DFT results

1. HfNb2Mo3N6 (space group P312): HSE06 heat of formation -0.8 eV atom⁻¹
2. ordered W0.5Mo1.5Ta0.5Nb0.5 (space group Cmm2): PBEsol+DMFT largest local d moment surviving at long times in the paramagnet 0.084 μ_B, max. instantaneous d moment 1.749 μ_B, quasiparticle mass enhancement factor m*/mb 1.067
3. Ta5WLi4 (space group Cmmm): r2SCAN average distance between W and its 8 nearest neighbours 2.750 Å
4. chromatite (CaCrO4): PET-OMAD-S (machine-learned potential) arithmetic mean of the Voigt and Reuss shear moduli 31.31 GPa, Hill Young's modulus EH 82.46 GPa, C11 138.1 GPa, C12 23.93 GPa, C13 45.46 GPa, C33 181.6 GPa
5. FrInO2 (space group I-42d), [100] axis strained uniaxially by -2%: HSE06 calculated Eg (direct) 3.159 eV
6. NiTa3 (space group P4/mmm): PBEsol+DMFT calculated Eg 0.0 eV
7. Nb3Ta4 (space group P6/mmm), (0001) biaxial strain, ε = -1.2%: AM05 average volume per atom 18 Å³/atom
8. Ti3Cu (space group Fm-3m): MACE-MPA-0 (machine-learned potential) average volume per atom 16 Å³/atom [experiment: Ti3Cu (P4/mmm): volume 15.53 Å³/atom (diffraction)]
9. Cs2K2Cd4AsP3 (space group Cm), at 0.5 GPa: CAM-B3LYP calculated Eg 3.1 eV
10. BaLaN (space group P4/nmm): BLYP (remark: without LO-TO splitting) highest phonon wavenumber at q = 0 (without LO–TO splitting) 371 cm⁻¹
11. BeMgN2Sr (space group I4mm): HSE12s electron effective mass 0.23 m_e
12. rhombohedral perovskite CsGeI3: B3PW91 average volume per atom 47 Å³/atom [experiment: volume 42.79 Å³/atom (293 K, diffraction)]
13. AgSbSr (space group P6_3mc), at the lattice parameters of CaAgSb: PBEsol calculated Eg 0.0 eV
14. ordered Sr0.25Ca0.75Te0.5S0.5 (space group Cmmm), (001) biaxial strain, ε = -1.5%: r2SCAN (remark: without LO-TO splitting) highest phonon wavenumber at q = 0 (without LO–TO splitting) 271 cm⁻¹
15. LiRuSiTa (space group F-43m): HSE06 calculated Eg 1.1 eV
16. SrRu2SiGe (space group I4mm): HISS average volume per atom 19 Å³/atom
17. ordered Ge0.5Sn0.5 (space group Pmma): PET-OMAD-S (machine-learned potential) arithmetic mean of the Voigt and Reuss shear moduli 22.94 GPa, Hill Young's modulus EH 59.47 GPa, Poisson's ratio (Hill) 0.296, empirical-model Hv 3.463 GPa, longitudinal sound speed in the polycrystalline material 3.775 km s⁻¹, polycrystalline shear wave velocity 2.030 km s⁻¹
18. Co2CuTi3 (space group P4/mmm): r2SCAN density of states within about 0.4 eV of the Fermi energy 0.747 states/eV per atom, degree of spin polarisation around EF 26.05 %, maximum local spin moment 1.464 μ_B
19. spinel Ga2O4Zn, [111] axis strained uniaxially by -0.5%: PBEsol min. optical phonon freq. at Γ (imag. as negative) 126.7 cm⁻¹, average high-frequency dielectric constant 4.242, direction-averaged n(0) 2.060, refractive index difference ne − no -0.005 [experiment: unstrained Ga2O4Zn (Fd-3m): electronic permittivity 3.78 (single crystal, infrared ellipsometry); unstrained Ga2O4Zn (spinel, Fd-3m): refractive index 1.948 (single crystal, at 600 nm, ellipsometry)]
20. IrTi2 (space group I4/mmm): PBEsol density of states within about 0.2 eV of the Fermi energy 0.426 states/eV per atom, avg. Fermi velocity vF 4.514 10⁵ m/s, arithmetic mean of the Voigt and Reuss shear moduli 105.0 GPa, Hill Young's modulus EH 267.6 GPa, C11 327.6 GPa, C12 133.8 GPa
21. AlCuS2 (space group P6_3/mmc): PBEsol min. optical phonon freq. at Γ (imag. as negative) 22.43 cm⁻¹, average high-frequency dielectric constant 7.085, direction-averaged n(0) 2.662 [experiment: AlCuS2 (chalcopyrite, I-42d): refractive index 2.4]
22. Al4CuRh3 (space group Im-3m): PET-OMat-S (machine-learned potential) (remark: doubtful: the cell and its end members may not have kept one structure) mixing enthalpy with respect to Pm-3m RhAl and Pm-3m CuAl 4.294 meV/atom
23. BaN2Si (space group Cmce): HSE06 average volume per atom 15 Å³/atom [experiment: volume 15.09 Å³/atom (150 K, diffraction)]
24. YAuZn2Ga (space group I-4m2): PBEsol density of states within about 0.2 eV of the Fermi energy 0.491 states/eV per atom